Calculated properties

At the LDA level, AlB2-type ScB₂ in P6/mmm, No. 191 (-1.5% uniaxial strain parallel to [0001]) shows a lowest optical phonon at the zone centre (negative if imaginary) of 445.3 cm⁻¹.
At the PET-MAD-S 1.6 (machine-learned potential) level, In₂CuAu in Amm2, No. 38 (remark: doubtful: it relaxed to a cell whose proportions differ from the given one's by over 8%) shows a lowest optical phonon at the zone centre (negative if imaginary) of 55.71 cm⁻¹.
At the r²SCAN level, ordered MgS₀.₈Te₀.₂ in I-4m2, No. 119 (+1.5% biaxial strain parallel to (001)) shows a lowest optical phonon at the zone centre (negative if imaginary) of 56.51 cm⁻¹.
According to PBEsol, CuBi₂ReO₆ in C2/m, No. 12 has a lowest optical phonon at the zone centre (negative if imaginary) of -50.08 cm⁻¹.
At the PET-OMAD-S+D3(BJ) (machine-learned potential) level, MgCu2In2S5 in Cm (+4.5% biaxial strain in the (010) plane, other dimensions held) shows a lowest optical phonon at the zone centre (negative if imaginary) of 48.20 cm⁻¹.
At the r²SCAN level, Ga₄NAs₃ in Amm2, No. 38 shows a lowest optical phonon at the zone centre (negative if imaginary) of 59.70 cm⁻¹.
At the SevenNet-0 (machine-learned potential) level, Co₅In in P-62m, No. 189 shows a lowest optical phonon at the zone centre (negative if imaginary) of 105.3 cm⁻¹.
According to PET-OMat-S (machine-learned potential), Mg₄PdTl in I422, No. 97 has a lowest optical phonon at the zone centre (negative if imaginary) of 65.23 cm⁻¹.
At the LDA level, Sn₂As₂Te₅ in P-3m1, No. 164 (remark: doubtful) shows a lowest optical phonon at the zone centre (negative if imaginary) of 26.96 cm⁻¹.
At the r²SCAN level, ordered Ba₀.₅Ca₀.₅AuAs₀.₇₅P₀.₂₅ in Cm, No. 8 (at p = 3 GPa) shows a lowest optical phonon at the zone centre (negative if imaginary) of 53.31 cm⁻¹.
At the r²SCAN level, Ir₂CuZn in P4mm, No. 99 (-1.5% uniaxial strain parallel to [100]) shows a lowest optical phonon at the zone centre (negative if imaginary) of 106.1 cm⁻¹.
At the PET-MAD-S 1.6 (machine-learned potential) level, WRuN2 in P3m1 (remark: doubtful: it relaxed to a cell whose proportions differ from the given one's by over 8%) shows a lowest optical phonon at the zone centre (negative if imaginary) of 113.2 cm⁻¹.
At the PET-OMat-S (machine-learned potential) level, CoSc3N in Pm-3m shows a lowest optical phonon at the zone centre (negative if imaginary) of -37.59 cm⁻¹.
According to r2SCAN+D3(BJ), BaB₂GeO₆ in R-3, No. 148 (+0.75% uniaxial strain parallel to [0001]) has a lowest optical phonon at the zone centre (negative if imaginary) of 106.3 cm⁻¹, a mean electronic relative permittivity of 3.097, a long-wavelength refractive index (mean over directions) of 1.760 and a birefringence (extraordinary less ordinary index) of -0.088.
At the rVV10 level, Zr₂TeSe₆ in C2/m, No. 12 shows a lowest optical phonon at the zone centre (negative if imaginary) of 41.59 cm⁻¹.
At the PET-MAD-S 1.6 (machine-learned potential) level, Tl₃AsSe₃ in R3m, No. 160 (at p = 1.5 GPa) shows a lowest optical phonon at the zone centre (negative if imaginary) of 31.36 cm⁻¹.
According to r²SCAN, Cs₂Li₄Br₅Cl in I-42m, No. 121 has a lowest optical phonon at the zone centre (negative if imaginary) of 47.29 cm⁻¹.
According to r²SCAN, In₂B₅N₆P in R3m, No. 160 has a lowest optical phonon at the zone centre (negative if imaginary) of 55.00 cm⁻¹.
According to r²SCAN, Sr₂AsCl in R-3m, No. 166 has a lowest optical phonon at the zone centre (negative if imaginary) of 85.85 cm⁻¹, a mean electronic relative permittivity of 5.025 and a long-wavelength refractive index (mean over directions) of 2.242.
At the HSE06 level, Zr₃Ru in Immm, No. 71 shows a lowest optical phonon at the zone centre (negative if imaginary) of 99.12 cm⁻¹.
At the r²SCAN level, alpha-Ga₂O₃ (under uniaxial strain of +4.5% in the [1-100] direction, other dimensions fixed) shows a lowest optical phonon at the zone centre (negative if imaginary) of 138.9 cm⁻¹, a mean electronic relative permittivity of 4.168 and a long-wavelength refractive index (mean over directions) of 2.042. In the lab, Ga2O3 (R-3c) shows a refractive index of 2.01 (film, 269 nm, at 633 nm, spectroscopic ellipsometry). In the lab, unstrained Ga2O3 (α, corundum, R-3c) shows an electronic permittivity of 3.69.
According to PBEsol, K₂H₆GeO₆ in R-3, No. 148 (fixed K₂H₆PbO₆ cell) (remark: doubtful: it relaxed to a cell whose proportions differ from the given one's by over 8%) has a lowest optical phonon at the zone centre (negative if imaginary) of 82.99 cm⁻¹, a mean electronic relative permittivity of 2.631, a long-wavelength refractive index (mean over directions) of 1.622 and a birefringence (extraordinary less ordinary index) of 0.026.
According to PET-MAD-S 1.6 (machine-learned potential), HfGa₅ in Cmmm, No. 65 has a lowest optical phonon at the zone centre (negative if imaginary) of 50.22 cm⁻¹.
According to r²SCAN, FrHO in Cmc2₁, No. 36 has a lowest optical phonon at the zone centre (negative if imaginary) of 43.07 cm⁻¹, a mean electronic relative permittivity of 2.974 and a long-wavelength refractive index (mean over directions) of 1.724.
At the r²SCAN level, Mg₂RuH₆ in Fm-3m, No. 225 shows a lowest optical phonon at the zone centre (negative if imaginary) of -214.3 cm⁻¹, a mean electronic relative permittivity of 4.814, a long-wavelength refractive index (mean over directions) of 2.194 and a birefringence (extraordinary less ordinary index) of 0.000.
According to r²SCAN, ordered RbAl₀.₂₅Ga₀.₇₅Si₀.₅Ge₀.₅ in Imm2, No. 44 (+1.6% uniaxial strain parallel to [001]) has a lowest optical phonon at the zone centre (negative if imaginary) of 46.05 cm⁻¹.
At the PBEsol level, CaCuTeF in P4/nmm, No. 129 (+1.5% biaxial strain parallel to (001)) shows a lowest optical phonon at the zone centre (negative if imaginary) of 31.95 cm⁻¹.
According to HSE06, Sc₂RhZn in Fm-3m, No. 225 has a lowest optical phonon at the zone centre (negative if imaginary) of 88.81 cm⁻¹.
According to r2SCAN+D3(BJ), FeS in P4/nmm (+1% uniaxial strain along [100]) has a lowest optical phonon at the zone centre (negative if imaginary) of 261.0 cm⁻¹.
According to HSE06, ordered In₀.₅Ga₀.₅As₀.₅P₀.₅ in P-4m2, No. 115 (+0.75% uniaxial strain parallel to [001]) has a lowest optical phonon at the zone centre (negative if imaginary) of 54.38 cm⁻¹.
According to HSE06, Lu₂OSeF₂ in R-3m, No. 166 (fixed La₂OSeF₂ cell) has a lowest optical phonon at the zone centre (negative if imaginary) of -64.10 cm⁻¹.
According to HSE06, LiSrZnF₆ in P312, No. 149 (+0.75% biaxial strain parallel to (0001)) has a lowest optical phonon at the zone centre (negative if imaginary) of -385.9 cm⁻¹.